DFT results

Within DFT-PBEsol, ordered Mg$_{0.4}$Cd$_{0.4}$Zn$_{0.2}$Se (Imm2) (at the lattice parameters of Mg$_{2}$Cd$_{2}$ZnS$_{5}$) is found to have an onset of strong absorption (10 per μm) of 3.196 eV, a reflectance at 589 nm of 23.33 %, a refractive index at 589 nm of 2.865, an extinction coefficient at 589 nm of 0.096, a refractive index at 193 nm of 2.193 and an extinction coefficient at 193 nm of 1.993.
Within GW (G0W0@HSE06), SrTiO$_{3}$ (Imma) is found to have an onset of strong absorption (10 per μm) of 4.222 eV, a reflectance at 589 nm of 15.12 %, a refractive index at 589 nm of 2.273, an extinction coefficient at 589 nm of 0.000, a refractive index at 193 nm of 1.933 and an extinction coefficient at 193 nm of 1.547. In experiments on SrTiO3 (cubic, Pm-3m), the refractive index is 2.4082 (at 589 nm).
SrNb$_{2}$O$_{6}$ (Pmma) was studied in DFT-HSE06, where its onset of strong absorption (10 per μm) equals 4.452 eV, its reflectance at 589 nm equals 14.77 %, its refractive index at 589 nm equals 2.248, its extinction coefficient at 589 nm equals 0.000, its refractive index at 193 nm equals 2.106 and its extinction coefficient at 193 nm equals 1.312.
ordered AgCNTe$_{0.75}$S$_{0.25}$ (Pm) (+1.5% (001) biaxial strain) was studied in evGW0@r2SCAN, where its onset of strong absorption (10 per μm) equals 3.787 eV, its reflectance at 589 nm equals 13.03 %, its refractive index at 589 nm equals 2.130, its refractive index at 193 nm equals 1.971 and its extinction coefficient at 193 nm equals 1.547.
Within DFT-PBEsol, MgCdZnSe$_{3}$ (P6$_{3}$mc) (P = 6 GPa) is found to have an onset of strong absorption (10 per μm) of 2.977 eV, a reflectance at 589 nm of 22.85 %, a refractive index at 589 nm of 2.822, an extinction coefficient at 589 nm of 0.152, a refractive index at 193 nm of 2.485 and an extinction coefficient at 193 nm of 2.201.
Li$_{2}$AgF$_{3}$ (P$\bar{3}$m1) (P = 6 GPa) was studied in LAK, where its onset of strong absorption (10 per μm) equals 4.511 eV, its reflectance at 589 nm equals 6.791 %, its refractive index at 589 nm equals 1.705, its extinction coefficient at 589 nm equals 0.000, its refractive index at 193 nm equals 1.627 and its extinction coefficient at 193 nm equals 0.607.
Within DFT-r2SCAN, cubic antiperovskite Ca$_{3}$GeO (P = 4 GPa) is found to have an onset of strong absorption (10 per μm) of 1.090 eV, a reflectance at 589 nm of 33.63 %, a refractive index at 589 nm of 3.241, an extinction coefficient at 589 nm of 1.244 and a refractive index at 193 nm of 1.134.
Na$_{2}$Li$_{2}$TiS$_{2}$O$_{2}$ (C2/m) was studied in DFT-PBEsol, where its onset of strong absorption (10 per μm) equals 1.861 eV, its reflectance at 589 nm equals 28.00 %, its refractive index at 589 nm equals 2.940, its extinction coefficient at 589 nm equals 0.900, its refractive index at 193 nm equals 1.942 and its extinction coefficient at 193 nm equals 0.968.
CaLa2HfO6 (R-3) was studied in MS2, where its onset of strong absorption (10 per μm) equals 5.133 eV, its reflectance at 589 nm equals 13.50 %, its refractive index at 589 nm equals 2.162, its extinction coefficient at 589 nm equals 0.000, its refractive index at 193 nm equals 2.484 and its extinction coefficient at 193 nm equals 1.201.
Within DFT-r2SCAN, Bi$_{2}$SbS$_{2}$ (C2/m) (at the lattice parameters of Bi$_{2}$AsS$_{2}$) is found to have an onset of strong absorption (10 per μm) of 1.062 eV, a reflectance at 589 nm of 44.39 %, a refractive index at 589 nm of 4.659, an extinction coefficient at 589 nm of 1.220, a refractive index at 193 nm of 0.891 and an extinction coefficient at 193 nm of 2.178.
GaNbF8 (Cmmm) was studied in r2SCAN+D3(BJ), where its onset of strong absorption (10 per μm) equals 5.966 eV, its reflectance at 589 nm equals 6.249 %, its refractive index at 589 nm equals 1.667, its extinction coefficient at 589 nm equals 0.000, its refractive index at 193 nm equals 2.528 and its extinction coefficient at 193 nm equals 0.646.
Within HSEsol, MgCdAgInS4 (Cm) (+1.8% shear strain between [001] and [010]) is found to have an onset of strong absorption (10 per μm) of 3.751 eV, a reflectance at 589 nm of 17.20 %, a refractive index at 589 nm of 2.408, an extinction coefficient at 589 nm of 0.139, a refractive index at 193 nm of 2.366 and an extinction coefficient at 193 nm of 1.401.
Within DFT-PBEsol, Mg$_{2}$CuGaSe$_{4}$ (I$\bar{4}$) (P = 4 GPa) is found to have an onset of strong absorption (10 per μm) of 2.302 eV, a reflectance at 589 nm of 26.41 %, a refractive index at 589 nm of 3.096, an extinction coefficient at 589 nm of 0.228, a refractive index at 193 nm of 2.238 and an extinction coefficient at 193 nm of 2.203.
γ-Ge3N4 (Fd-3m) (-1.6% biaxial strain in the (110) plane) was studied in DFT-PBEsol, where its onset of strong absorption (10 per μm) equals 3.958 eV, its reflectance at 589 nm equals 21.53 %, its refractive index at 589 nm equals 2.732, its extinction coefficient at 589 nm equals 0.003, its refractive index at 193 nm equals 3.325 and its extinction coefficient at 193 nm equals 1.282. In experiments on unstrained Ge3N4 (Fd-3m), the refractive index is 2.4 (Brillouin scattering combined with laser ultrasonics).
Within DFT-HSE06, Ca$_{2}$La$_{3}$YO$_{8}$ (Amm2) is found to have an onset of strong absorption (10 per μm) of 5.673 eV, a reflectance at 589 nm of 12.81 %, a refractive index at 589 nm of 2.115, an extinction coefficient at 589 nm of 0.000, a refractive index at 193 nm of 2.997 and an extinction coefficient at 193 nm of 0.863.
Within DFT-r2SCAN, Ag$_{2}$Bi$_{2}$ZrO$_{4}$Se$_{2}$ (I4/mmm) (-1.5% (001) biaxial strain) is found to have an onset of strong absorption (10 per μm) of 1.738 eV, a reflectance at 589 nm of 31.68 %, a refractive index at 589 nm of 3.332, a refractive index at 193 nm of 1.859 and an extinction coefficient at 193 nm of 1.738.
InSnO3 (P-31m) (-1.6% biaxial strain in the (0001) plane) was studied in DFT-PBEsol, where its onset of strong absorption (10 per μm) equals 2.706 eV, its reflectance at 589 nm equals 16.81 %, its refractive index at 589 nm equals 2.354, its extinction coefficient at 589 nm equals 0.264, its refractive index at 193 nm equals 1.770 and its extinction coefficient at 193 nm equals 0.798.
AgRhGeS$_{4}$ (Imma) was studied in DFT-PBEsol, where its onset of strong absorption (10 per μm) equals 1.484 eV, its reflectance at 589 nm equals 41.53 %, its refractive index at 589 nm equals 4.210, its extinction coefficient at 589 nm equals 1.288, its refractive index at 193 nm equals 1.931 and its extinction coefficient at 193 nm equals 1.929.
AgInOS (P2$_{1}$/c) (at the lattice parameters of AgGaOS) was studied in DFT-r2SCAN, where its onset of strong absorption (10 per μm) equals 2.966 eV, its reflectance at 589 nm equals 19.92 %, its refractive index at 589 nm equals 2.586, its extinction coefficient at 589 nm equals 0.242, its refractive index at 193 nm equals 1.754 and its extinction coefficient at 193 nm equals 1.354.
Within DFT-r2SCAN, NaBaP (F$\bar{4}$3m) is found to have an onset of strong absorption (10 per μm) of 2.272 eV, a reflectance at 589 nm of 27.55 %, a refractive index at 589 nm of 3.185, an extinction coefficient at 589 nm of 0.266, a refractive index at 193 nm of 1.404 and an extinction coefficient at 193 nm of 1.421.
chalcopyrite MgSiAs$_{2}$ (-4.5% (100) biaxial strain) was studied in HLE17, where its onset of strong absorption (10 per μm) equals 2.614 eV, its reflectance at 589 nm equals 28.88 %, its refractive index at 589 nm equals 3.323, its extinction coefficient at 589 nm equals 0.022, its refractive index at 193 nm equals 1.766 and its extinction coefficient at 193 nm equals 2.359.
SiSSe (P2$_{1}$/c) ([001] axis strained uniaxially by -2%) was studied in rev-vdW-DF2, where its onset of strong absorption (10 per μm) equals 3.229 eV, its reflectance at 589 nm equals 21.78 %, its refractive index at 589 nm equals 2.750, its extinction coefficient at 589 nm equals 0.000, its refractive index at 193 nm equals 2.346 and its extinction coefficient at 193 nm equals 1.816.
B$_{6}$NP$_{5}$ (Pmm2) (-1.5% (001) biaxial strain) was studied in DFT-HSE06, where its onset of strong absorption (10 per μm) equals 4.446 eV, its reflectance at 589 nm equals 23.25 %, its refractive index at 589 nm equals 2.862, its extinction coefficient at 589 nm equals 0.003, its refractive index at 193 nm equals 4.179 and its extinction coefficient at 193 nm equals 1.266.
Within DFT-r2SCAN, CdHg$_{2}$S$_{3}$ (Cc) is found to have an onset of strong absorption (10 per μm) of 2.101 eV, a reflectance at 589 nm of 24.07 %, a refractive index at 589 nm of 2.837, an extinction coefficient at 589 nm of 0.471, a refractive index at 193 nm of 2.095 and an extinction coefficient at 193 nm of 1.673.
HfSn4S4Se6 (P3m1) (+2% biaxial strain in the (0001) plane) was studied in HSE06+D3(BJ), where its onset of strong absorption (10 per μm) equals 2.393 eV, its reflectance at 589 nm equals 29.90 %, its refractive index at 589 nm equals 3.398, its extinction coefficient at 589 nm equals 0.216, its refractive index at 193 nm equals 2.441 and its extinction coefficient at 193 nm equals 2.278.
Within MS1, K2HfHF5 (Amm2) (at 4 GPa) is found to have an onset of strong absorption (10 per μm) of 6.049 eV, a reflectance at 589 nm of 5.721 %, a refractive index at 589 nm of 1.629, an extinction coefficient at 589 nm of 0.000, a refractive index at 193 nm of 2.012 and an extinction coefficient at 193 nm of 0.752.
Within evGW0@r2SCAN, ZrSeTe (I2$_{1}$2$_{1}$2$_{1}$) is found to have an onset of strong absorption (10 per μm) of 2.827 eV, a reflectance at 589 nm of 21.74 %, a refractive index at 589 nm of 2.747, an extinction coefficient at 589 nm of 0.000, a refractive index at 193 nm of 1.462 and an extinction coefficient at 193 nm of 1.530.
Ag$_{3}$GeF$_{7}$ (R3m) (at the lattice parameters of Ag$_{3}$TiF$_{7}$) was studied in DFT-PBEsol, where its onset of strong absorption (10 per μm) equals 2.994 eV, its reflectance at 589 nm equals 11.26 %, its refractive index at 589 nm equals 1.972, its extinction coefficient at 589 nm equals 0.238, its refractive index at 193 nm equals 1.791 and its extinction coefficient at 193 nm equals 0.436.
Pd2PtCd2O8 (C2/m) (on the lattice of Pd2PtZn2O8) was studied in DFT-PBEsol, where its onset of strong absorption (10 per μm) equals 1.678 eV, its reflectance at 589 nm equals 29.16 %, its refractive index at 589 nm equals 3.086, its extinction coefficient at 589 nm equals 0.855, its refractive index at 193 nm equals 1.381 and its extinction coefficient at 193 nm equals 1.637.
Na2TeF6 (P-31m) (P-31m order with 33% unlike pairs) was studied in DFT-PBEsol, where its onset of strong absorption (10 per μm) equals 2.278 eV, its reflectance at 589 nm equals 21.01 %, its refractive index at 589 nm equals 2.691, its extinction coefficient at 589 nm equals 0.057 and its extinction coefficient at 193 nm equals 1.273.
Mg$_{3}$Al$_{2}$P$_{4}$ (C2/c) (P = 3 GPa) was studied in DD-PBE0, where its onset of strong absorption (10 per μm) equals 3.286 eV, its reflectance at 589 nm equals 27.09 %, its refractive index at 589 nm equals 3.171, its extinction coefficient at 589 nm equals 0.000, its refractive index at 193 nm equals 1.851 and its extinction coefficient at 193 nm equals 2.910.
Ga$_{2}$Al$_{4}$P$_{5}$As (P3m1) (-4.5% (0001) biaxial strain) was studied in TASK, where its onset of strong absorption (10 per μm) equals 4.141 eV, its reflectance at 589 nm equals 22.69 %, its refractive index at 589 nm equals 2.819, its extinction coefficient at 589 nm equals 0.000, its refractive index at 193 nm equals 2.462 and its extinction coefficient at 193 nm equals 3.100.